Simulation summary

Crystal  Symmetry  Functional  Bulk modulus [GPa]  measured
θ-CuAl2  I4/mcm  HSEsol  110  bulk modulus 117 GPa (powder, equation of state fit)